r2SCAN+rVV10 predicts that HfBBi [P-3m1, #164] has a formation energy from the elements of -0.61 eV per atom. r2SCANh gives TiZrBa<sub>2</sub>O<sub>6</sub> [Amm2, #38] a formation energy from the elements of -3.52 eV per atom. r2SCAN+rVV10 gives La2PdSe4 [I-42d] a formation energy from the elements of -1.54 eV per atom. r2SCAN predicts that InGdCs<sub>2</sub>O<sub>4</sub> [P2<sub>1</sub>, #4] has a formation energy from the elements of -2.21 eV per atom. HSE06 predicts that TiNa<sub>2</sub>O<sub>3</sub> [C2/m, #12] has a formation energy from the elements of -2.50 eV per atom. In experiments on TiNa2O3 (phase not stated), the formation enthalpy is -1551.6 kJ/mol (298.15 K). r2SCAN+U gives Fe<sub>3</sub>BiLi<sub>2</sub>O<sub>8</sub> [P4<sub>3</sub>32, #212] a formation energy from the elements of -1.65 eV per atom. r2SCAN+U predicts that Ni<sub>5</sub>Na<sub>11</sub>O<sub>16</sub> [Cm, #8] has a formation energy from the elements of -1.24 eV per atom. r2SCAN+rVV10 gives Tl<sub>2</sub>GeTe<sub>2</sub> [R-3m, #166] a formation energy from the elements of -0.18 eV per atom. r2SCAN predicts that CsRbIn2F6 [R3] has a formation energy from the elements of -2.71 eV per atom. r2SCAN gives Os<sub>2</sub>RuNb<sub>3</sub>Ge<sub>3</sub> [Ima2, #46] a formation energy from the elements of -0.37 eV per atom. r2SCAN+rVV10 gives Zr<sub>2</sub>SbSe<sub>5</sub>I [C2/m, #12] (nonmagnetic calculation) a formation energy from the elements of -1.14 eV per atom. HSE06 predicts that post-perovskite ZnNaF<sub>3</sub> [Cmcm, #63] has a formation energy from the elements of -2.64 eV per atom. In the lab, ZnNaF3 (Pnma) shows a formation enthalpy of -1341 kJ/mol (powder, 298 K, quantitative DTA of the reaction NaF + ZnF2). r2SCAN predicts that Th<sub>3</sub>Mn<sub>4</sub>LaN<sub>8</sub> [P4/mmm, #123] has a formation energy from the elements of -1.37 eV per atom. r2SCAN+rVV10 predicts that CsRuTeO6 [Imma] has a formation energy from the elements of -1.38 eV per atom. r2SCAN predicts that Ba2BiF [C2/c] has a formation energy from the elements of -2.24 eV per atom. r2SCAN gives RaBaC<sub>2</sub>O<sub>6</sub> [R3m, #160] a formation energy from the elements of -2.40 eV per atom. PBE gives Lu2NiOs3 [R-3m] a formation energy from the elements of -0.38 eV per atom. r2SCAN+rVV10 gives Hg<sub>7</sub>O<sub>6</sub>F<sub>2</sub> [C2, #5] a formation energy from the elements of -0.66 eV per atom. PBE gives AlTa<sub>4</sub>Ge [P4/mcc, #124] a formation energy from the elements of -0.24 eV per atom. r2SCAN+rVV10 predicts that AlRb<sub>6</sub>Sb<sub>3</sub> [P2<sub>1</sub>/m, #11] has a formation energy from the elements of -0.57 eV per atom. r2SCANh gives NaCuHfC<sub>3</sub>N<sub>6</sub> [P6<sub>3</sub>, #173] a formation energy from the elements of -0.45 eV per atom. PBE predicts that Lu1 Pd2 Sb1 [Fm-3m, #225] has a formation energy from the elements of -0.82 eV per atom. r2SCAN predicts that LuSe2 [P4/nmm] has a formation energy from the elements of -1.63 eV per atom. PBE predicts that MgTeO<sub>3</sub> [P2<sub>1</sub>/c, #14] has a formation energy from the elements of -1.73 eV per atom. r2SCAN predicts that SrIn2O4 [Pnma] has a formation energy from the elements of -2.24 eV per atom. r2SCAN+rVV10 predicts that Sn<sub>2</sub>TiS<sub>4</sub> [Pbam, #55] has a formation energy from the elements of -0.91 eV per atom. PBE gives B2 Cu1 P1 S2 [I-4m2, #119] a formation energy from the elements of -0.29 eV per atom. r2SCAN+rVV10 predicts that Sr<sub>2</sub>AsI [R-3m, #166] has a formation energy from the elements of -1.71 eV per atom. HSEsol gives Cs2TeS3 [Cc] a formation energy from the elements of -0.81 eV per atom. r2SCAN predicts that hexagonal W<sub>2</sub>N<sub>3</sub> has a formation energy from the elements of -0.19 eV per atom. r2SCAN predicts that Zr<sub>2</sub>CAs [P6<sub>3</sub>/mmc, #194] has a formation energy from the elements of -1.12 eV per atom. r2SCAN predicts that KCoF3 [I4/mcm] has a formation energy from the elements of -2.60 eV per atom.